Simulation summary

Measurements on MoFeCa2O6 (P21/c) find a net moment of 0.36 μB/atom (give or take 0.1, with Fe on 4% of the Mo sites, at 5 K, by SQUID magnetometry, on a polycrystal). Calculations on double perovskite MoFeCa2O6 with r2SCAN+U yield a magnetic moment of 0.00 μB/atom.
With r2SCAN+rVV10, we obtain for ordered Cd0.25Zn0.75Se(001) surface (space group No. 121) a surface energy of 0.66 J/m2.
With GGA-PBEsol, we obtain for FeTaGe(210) surface (space group No. 62) (NM calculation) a work function of 4.66 eV.
Calculations on In3Co6Fe(10-2) surface (space group No. 11) with RPBE (remark: on (10−2), C next to Co, O to Co, Fe and In) yield an energy of CO2's fragments side by side in RPBE of -0.58 eV.
With r2SCAN meta-GGA, we obtain for Zr2Sb (space group No. 139) a magnetic moment of 0.00 μB/atom.
Calculations on Mg3V2O8 (space group Cmce) with r2SCAN meta-GGA yield a formation energy of -2.86 eV/atom.
Calculations on AlFe3Mn4 (space group No. 69) with r2SCAN meta-GGA yield a largest atomic moment of 3.49 μB, a magnetisation of 0.53 T and a size of the spin polarisation at Fermi level of 9 %.
Calculations on Zn3V3N(111) surface (space group No. 227) with r2SCAN meta-GGA yield a surface energy of 1.81 J/m2.
With r2SCAN meta-GGA, we obtain for Sc5AsTe5 (space group No. 8) a density of 5.32 g/cm³, an energy above competing phases of 56 meV/atom, a cohesive energy of 4.55 eV/atom and a states at Fermi level of 0.49 per eV per atom.
Calculations on BiGa8As7(111) surface (space group No. 216) with r2SCAN meta-GGA (remark: may be polar) yield a surface energy of 0.88 J/m2.
With r2SCAN+rVV10, we obtain for SnRa4SiS8 (space group No. 26) a calculated band gap of 2.85 eV.
With r2SCAN+rVV10, we obtain for α-tetraphosphorus trisulfide diiodide a formation energy of -0.15 eV/atom.